{"formula": "In₄Ga₂P₃As₃", "sg": "Cm", "xc": "MACE-MPA-0 (machine-learned potential)", "cell volume per atom [Å3/atom]": 26.1}
{"formula": "fcc cobalt metal", "xc": "DFT-LDA", "remark": "doubtful", "cell volume per atom [Å3/atom]": 9.6, "experimental value": "volume 11.13 Å³/atom (291 K, diffraction)"}
{"formula": "tungsten hemiboride", "sg": "I4/mcm", "case": "(001) biaxial strain, ε = -3%", "xc": "PET-OMat-S (machine-learned potential)", "cell volume per atom [Å3/atom]": 12.1, "experimental value": "unstrained W2B (I4/mcm): volume 12.26 Å³/atom (diffraction)"}
{"formula": "MoRu", "sg": "P-6m2", "case": "-3.6% biaxial strain in the (0001) plane", "xc": "r2SCAN meta-GGA", "cell volume per atom [Å3/atom]": 13.8}
{"formula": "CdI2-type hafnium(IV) sulfide", "case": "(0001) biaxial strain, ε = +2%", "xc": "PBE+D3(BJ)", "cell volume per atom [Å3/atom]": 22.2}
{"formula": "InGaAl₂Sb₄", "sg": "Pmm2", "xc": "DFT (PBEsol)", "cell volume per atom [Å3/atom]": 30.3}
{"formula": "Ru₆Ge₂Si", "sg": "P6̄", "case": "(0001) biaxial strain, ε = +0.5%", "xc": "PET-OMAD-S (machine-learned potential)", "cell volume per atom [Å3/atom]": 13.8}
{"formula": "CdZnTe₂", "sg": "Cm", "xc": "DFT (PBEsol)", "cell volume per atom [Å3/atom]": 31.0}
{"formula": "cadmium orthosilicate", "sg": "I4̄2d", "xc": "DFT (PBE)", "cell volume per atom [Å3/atom]": 14.4}
{"formula": "LaFeIn₂", "sg": "Cmmm", "xc": "revPBE", "cell volume per atom [Å3/atom]": 26.1}
{"formula": "Sn₂SSe", "sg": "Pmmn", "xc": "DFT (PBEsol)", "cell volume per atom [Å3/atom]": 24.8}
{"formula": "AgAu₂N", "sg": "P4/mmm", "case": "(001) biaxial strain, ε = +1%", "xc": "DFT (PBEsol)", "cell volume per atom [Å3/atom]": 19.2}
{"formula": "Mg₂ZnO₃", "sg": "P3̄m1", "xc": "revTPSS", "cell volume per atom [Å3/atom]": 9.6}
{"formula": "Sr2PbSnO6", "sg": "P4/mmm", "case": "at 4 GPa", "xc": "MACE-MPA-0 (machine-learned potential)", "cell volume per atom [Å3/atom]": 14.4}
{"formula": "WReTe₄", "sg": "P6̄m2", "xc": "vdW-DF-cx", "cell volume per atom [Å3/atom]": 24.9}
{"formula": "SnZnSe₂", "sg": "R3m", "xc": "optB86b-vdW", "cell volume per atom [Å3/atom]": 27.5}